Ca2AgGaTe4 (space group I-42m) / HSE / calculated smallest valence-to-conduction band separation at the same k-point: 2.23 eV / calculated band gap in the presence of spin-orbit coupling: 1.94 eV
Tl₂Ti₂O₅ (space group Pbam, no. 55) / r²SCAN / calculated smallest valence-to-conduction band separation at the same k-point: 1.51 eV
LiHfPtGa (space group F-43m) / HSE / calculated smallest valence-to-conduction band separation at the same k-point: 2.61 eV / calculated band gap in the presence of spin-orbit coupling: 1.82 eV
ZnBeS₂ (space group Pna2₁, no. 33) / HSE / calculated smallest valence-to-conduction band separation at the same k-point: 4.70 eV / density ρ: 3.40 g/cm3 / decomposition energy ΔEd (compound minus competing phases): 18 meV/atom
wadeite-type K₂HfSi₃O₉ / HSE / calculated smallest valence-to-conduction band separation at the same k-point: 6.78 eV / density ρ: 3.77 g/cm3 / decomposition energy ΔEd (compound minus competing phases): -15 meV/atom
hafnium molybdate (HfMo₂O₈) (space group P6₃/m, no. 176) / HSE / calculated smallest valence-to-conduction band separation at the same k-point: 5.15 eV
YSn₂O₃Cl (space group P4/nmm, no. 129) / HSE / calculated smallest valence-to-conduction band separation at the same k-point: 2.57 eV
SrNiO₂ (space group R-3, no. 148) / HSEsol / calculated smallest valence-to-conduction band separation at the same k-point: 3.61 eV / calculated band gap in the presence of spin-orbit coupling: 3.50 eV / density ρ: 4.84 g/cm3 / decomposition energy ΔEd (compound minus competing phases): 180 meV/atom
trisodium orthoborate (Na₃BO₃) (space group P6₃/m, no. 176) / HSE / calculated smallest valence-to-conduction band separation at the same k-point: 4.38 eV / density ρ: 2.48 g/cm3 / decomposition energy ΔEd (compound minus competing phases): 33 meV/atom
zinc-blende beryllium selenide (space group F-43m, no. 216) / HSE06+D3 / calculated smallest valence-to-conduction band separation at the same k-point: 5.77 eV / calculated band gap in the presence of spin-orbit coupling: 3.22 eV / density ρ: 4.46 g/cm3 / decomposition energy ΔEd (compound minus competing phases): -930 meV/atom; vs experimental value: smallest direct gap 5.5 eV (zincblende, direct gap at zone centre), band gap 4.3 eV (adamantine, 300 K), density 4.315 g/cm³ (sphalerite)
LuBiS3 (space group P213) / HSE / calculated smallest valence-to-conduction band separation at the same k-point: 2.90 eV
CsLu₂CuTeSe₃ (space group Cmcm, no. 63) / HSE / calculated smallest valence-to-conduction band separation at the same k-point: 2.27 eV / calculated band gap in the presence of spin-orbit coupling: 1.83 eV
NaAs₄S₆Br (space group C2/m, no. 12) / HSE06+D3 / calculated smallest valence-to-conduction band separation at the same k-point: 2.41 eV / calculated band gap in the presence of spin-orbit coupling: 2.17 eV / density ρ: 3.40 g/cm3 / decomposition energy ΔEd (compound minus competing phases): 78 meV/atom
dysprosium sesquioxide (Dy₂O₃) (space group R-3m, no. 166), spin-paired calculation / r²SCAN (remark: 4f levels left out) / calculated smallest valence-to-conduction band separation at the same k-point: 4.14 eV; vs experimental value: Dy2O3 (Ia-3): band gap 5.0 eV
Ge7V3O20 (space group Cmmm) / r2SCAN+U / calculated smallest valence-to-conduction band separation at the same k-point: 1.60 eV / calculated band gap in the presence of spin-orbit coupling: 1.60 eV
BaCu₂O₄ (space group C2/m, no. 12) / HSE / calculated smallest valence-to-conduction band separation at the same k-point: 3.21 eV
ordered In₀.₅Ga₀.₅N (space group C222, no. 21) / HSE / calculated smallest valence-to-conduction band separation at the same k-point: 1.15 eV / calculated band gap in the presence of spin-orbit coupling: 1.14 eV; vs experimental value: In0.5Ga0.5N (alloy, wurtzite, P63mc): band gap 1.75 eV (film, 295 K, optical absorption)
HoMn₂O₄ (space group P2/m, no. 10) / r2SCAN+U (remark: 4f levels left out) / calculated smallest valence-to-conduction band separation at the same k-point: 0.79 eV
Li₂BaGe₂N₄ (space group P4/m, no. 83) / r2SCANh / calculated smallest valence-to-conduction band separation at the same k-point: 2.28 eV / density ρ: 5.35 g/cm3 / decomposition energy ΔEd (compound minus competing phases): 146 meV/atom
Ca₄V₂O₉ (space group P2₁/c, no. 14) / HSE / calculated smallest valence-to-conduction band separation at the same k-point: 4.21 eV
RbBa₂VO₅ (space group I4/mcm, no. 140) / HSE / calculated smallest valence-to-conduction band separation at the same k-point: 2.97 eV
LiAgCdGeS₄ (space group I-4, no. 82) / r²SCAN / calculated smallest valence-to-conduction band separation at the same k-point: 2.10 eV
Sr₆Bi₂Se₃ (space group C2/m, no. 12) / HSE / calculated smallest valence-to-conduction band separation at the same k-point: 0.94 eV / calculated band gap in the presence of spin-orbit coupling: 0.24 eV
SiO2 (space group I222) / HSE / calculated smallest valence-to-conduction band separation at the same k-point: 7.54 eV; vs experimental value: SiO2 (P42/mnm): optical gap 8.75 eV (single crystal, 290 K, optical absorption threshold)
SrHgS2 (space group Pnma) / HSE / calculated smallest valence-to-conduction band separation at the same k-point: 3.13 eV / calculated band gap in the presence of spin-orbit coupling: 3.12 eV
ordered GaSe₀.₅S₀.₅ (space group P6₃mc, no. 186) / HSE / calculated smallest valence-to-conduction band separation at the same k-point: 2.25 eV / calculated band gap in the presence of spin-orbit coupling: 2.09 eV
LuSiO₂N (space group C2/c, no. 15) / HSE / calculated smallest valence-to-conduction band separation at the same k-point: 5.58 eV
Zn3BeTe4 (space group R3m) / HSE / calculated smallest valence-to-conduction band separation at the same k-point: 2.68 eV
SrMo₂O₄(AsO₄)₂ (space group P2₁/c, no. 14) / HSE / calculated smallest valence-to-conduction band separation at the same k-point: 4.43 eV / calculated band gap in the presence of spin-orbit coupling: 4.33 eV
Cd₂ZnSe₃ (space group Imm2, no. 44) / HSE / calculated smallest valence-to-conduction band separation at the same k-point: 1.71 eV / calculated band gap in the presence of spin-orbit coupling: 1.59 eV; vs experimental value: Cd2ZnSe3 (alloy, P63mc): band gap 1.99 eV (295 K, photoluminescence)
Mg₉S₈Cl₁₄ (space group P-1, no. 2) / HSE / calculated smallest valence-to-conduction band separation at the same k-point: 3.34 eV
(NH4)3MgZn4Ga2F15 (space group C2) / HSEsol / calculated smallest valence-to-conduction band separation at the same k-point: 5.53 eV / calculated band gap in the presence of spin-orbit coupling: 5.46 eV / density ρ: 3.82 g/cm3 / decomposition energy ΔEd (compound minus competing phases): 71 meV/atom